Task: estimate the r²SCAN+D3(BJ)-ATM result for ilmenite NbNaO3.
Answer: εs 13.9
In experiments on NbNaO3 (perovskite, Pbcm), the static permittivity is 350.

Task: estimate the r²SCAN+D3(BJ)-ATM result for rhombohedral AgCa2NaBr6 (No. 146).
Answer: electron band mass 0.39 m0

Q: What does LDA give for monoclinic PNO (No. 9) (+2% (001) biaxial strain)?
A: The calculated lowest direct band-gap energy E_dir is 5.289 eV.

Q: What does optPBE-vdW give for cubic Au2CaSr (No. 225) (remark: without LO-TO splitting)?
A: The highest-frequency Γ mode without LO–TO splitting is 162 1/cm.

Task: estimate the r²SCAN0 result for Pb4GeSe2Te3 (R3m) (on the lattice of Pb4SnSe2Te3).
Answer: calculated E_gap 1.68 eV

Q: What does r2SCAN give for Cd3Zn2S4Se (R3m) (-1.5% uniaxial strain along [11-20])?
A: The lowest zone-center optical phonon frequency (negative if imaginary) is 25.67 1/cm.

Task: estimate the PBEsol result for monoclinic Ga2CuAuTeSe3 (No. 8).
Answer: E_form -0.31 eV/atom

Q: What does r2SCAN give for trigonal Ga2NAs (No. 156) (remark: doubtful)?
A: The unscreened plasma frequency along c is 1.791 eV and the ρ0 × λ (∥ c) is 103.7 10⁻¹⁶ Ω m².

Q: What does SevenNet-0 (machine-learned potential) give for orthorhombic HgMn3S3Te (No. 25) (remark: not the ground state)?
A: The Voigt–Reuss–Hill shear modulus is 13.85 GPa, the VRH-averaged elastic modulus E is 38.15 GPa, the ν (Hill average) is 0.378, the speed of sound (longitudinal, polycrystalline) is 3.836 km/s, the S-wave velocity of the polycrystalline material is 1.700 km/s and the θD from elastic constants is 194.0 K.

Task: estimate the rev-vdW-DF2 result for tetragonal CuTa2Zr2 (No. 139).
Answer: electronic DOS in a window of about ±0.2 eV centered on the Fermi energy 1.173 states/eV per atom

Task: estimate the PET-OMat-S (machine-learned potential) result for tetragonal HfLaGe (No. 129).
Answer: cell volume per atom 25.4 Å3/atom

Q: What does r2SCAN give for tetragonal ZnLi2GeSe4 (No. 121)?
A: The cell volume per atom is 23.0 Å3/atom.
As measured, ZnLi2GeSe4 (Pc) has a volume of 23.15 Å³/atom (296 K, diffraction).